Calculated properties

r²SCAN predicts that a freestanding sheet of Ge1 P1 has a calculated band gap of 1.57 eV.

r²SCAN predicts that tetragonal Ba1 Co1 P2 Rh1 (space group I-4m2) has a volume of 18.7 Å³ per atom.

PBE0 gives orthorhombic Al1 Ga1 Te3 (space group Pmm2) (2 + 2 superlattice) a median energy of the optical transitions of 6.009 eV.

Experimentally, Te1 Ti1 (P63/mmc) has a volume of 20.34 Å³/atom (diffraction). r²SCAN-L gives hexagonal Te1 Ti1 (space group P-6m2) a volume of 21.4 Å³ per atom.

OFR2 predicts that hexagonal Ag1 Hf4 Hg1 N2 (space group P-6m2) (1 + 1 superlattice) has a formation energy of -1.06 eV per atom.

SCAN+rVV10 gives MoSe2F (space group R-3m) a calculated band gap of 0.00 eV.

HSE06 predicts that KInO2 (space group P63/mmc) has a median energy of the optical transitions of 10.66 eV.

r²SCAN+SOC gives trigonal Sb2 Sc3 Te1 (space group P-3m1) (remark: doubtful: it includes the strain energy of another functional's geometry) a formation energy of -1.22 eV per atom.

vdW-DF3-opt2 gives tetragonal Ru1 Ti1 (space group P4/nmm) a density of states within about 0.4 eV of the Fermi level of 0.870 states/eV per atom.

r²SCAN gives trigonal C1 Hf1 N1 Zr1 (space group P-3m1) (4 + 4 superlattice) a volume of 12.3 Å³ per atom.

r²SCAN predicts that orthorhombic Pt1 V5 (space group Cmmm) has a density of 9.285 g/cm³, a mean distance to the nearest neighbour of 2.559 Å, a lattice constant a of 4.224 Å, a lattice constant b of 9.029 Å, a lattice constant c of 4.218 Å and a mean distance from Pt to its 8 nearest neighbours of 2.618 Å.

MS0 gives monoclinic ordered K0.5Na0.5InAs (space group Cm) (1 + 1 superlattice) (remark: doubtful: it includes the strain energy of another functional's geometry) a formation energy of -0.42 eV per atom.

LDA gives a freestanding sheet of P1 Se2 Ti2 (remark: doubtful) a work function of 5.56 eV.

r²SCAN gives CaPt2Sb2 (space group P4/nmm) a volume of 22.7 Å³ per atom.

rMS-RPBEl gives orthorhombic Ag5 Pd5 Sn2 (space group Pmmm) (1 + 1 superlattice) (remark: doubtful) a refractive index at 589 nm of 1.889.

PBEsol predicts that orthorhombic Co1 Cu1 Ti1 (space group Cmcm) has a formation energy of -0.28 eV per atom.

PBEsol gives rhombohedral ordered Cd0.5Hg0.5CN2 (space group R-3m) (2 + 2 superlattice) an electron effective mass of 0.82 electron masses.

In the lab, BaTiO3 (P4mm) shows a density of 6.02 g/cm³ (tetragonal, calculated from crystal structure) and a = 3.98, c = 4.018 Å (tetragonal). HSE06 gives tetragonal BaTiO3 (space group P4mm) a density of 6.019 g/cm³, a mean distance to the nearest neighbour of 2.074 Å, a lattice constant a of 3.956 Å, a lattice constant c of 4.110 Å and a mean distance from Ba to its 8 nearest neighbours of 2.794 Å.

MACE-MPA-0 (machine-learned potential) predicts that FeCoGaGe (space group P4/mmm) (2 + 2 superlattice) has a bulk modulus of 169 GPa.

PBEsol predicts that monoclinic Co1 Fe3 Pd1 Pt1 (space group P2/m) (2 + 2 superlattice) has a density of states within about 0.4 eV of the Fermi level of 0.730 states/eV per atom, a spin polarisation near the Fermi level of -38.68 % and a largest spin moment on one atom of 2.842 μB.

Experimentally, Fe1 O2 Sr1 (P4/mmm) has an ordered moment of 3.6 μB (for Fe, 10 K, neutron powder diffraction). HISS gives orthorhombic Fe1 O2 Sr1 (space group Cmcm) a largest spin moment on one atom of 3.528 μB.

vdW-DF-C09 predicts that cubic Fe1 K1 O3 (space group Pm-3m) (remark: doubtful: it includes the strain energy of another functional's geometry) has a formation energy of -1.43 eV per atom.

vdW-DF2 predicts that CrMoP2 (space group P-6m2) (4 + 4 superlattice) has a density of states within about 0.4 eV of the Fermi level of 0.547 states/eV per atom.

r²SCAN gives cubic C1 Sc2 (space group Fd-3m) a volume of 17.8 Å³ per atom.

In the lab, MgSiP2 (I-42d) shows a volume of 20.65 Å³/atom (diffraction). HSE06 predicts that chalcopyrite MgSiP2 has a volume of 20.7 Å³ per atom.

HSE06 predicts that tetragonal Ge1 Hf2 N4 O2 Zr1 (space group P4mm) (2 + 2 superlattice) has a calculated band gap of 0.80 eV.

r²SCAN gives hexagonal B2 Pu1 Rh3 (space group P6/mmm) a density of states within about 0.4 eV of the Fermi level of 0.647 states/eV per atom, a spin polarisation near the Fermi level of 54.09 % and a largest spin moment on one atom of 5.379 μB.

OFR2 predicts that cubic In1 Pd3 (space group Pm-3m) has a volume of 15.7 Å³ per atom.

r²SCAN predicts that fluorite-type PtAl2 has a density of states within about 0.4 eV of the Fermi level of 0.377 states/eV per atom, a shear modulus (Hill average) of 44.61 GPa, a Young's modulus (Hill average) of 121.2 GPa, an elastic constant C11 of 192.8 GPa, an elastic constant C12 of 118.3 GPa and an elastic constant C44 of 50.33 GPa.

LDA predicts that Mn2CoSn (space group F-43m) (remark: doubtful) has a calculated band gap of 0.00 eV.

HSE06 predicts that BiSbNb2O8 (space group Cm) (2 + 2 superlattice) has a formation energy of -2.16 eV per atom.

PET-OMAD-S (machine-learned potential) gives Au2InSn (space group P-3m1) (2 + 2 superlattice) a formation energy of -0.22 eV per atom.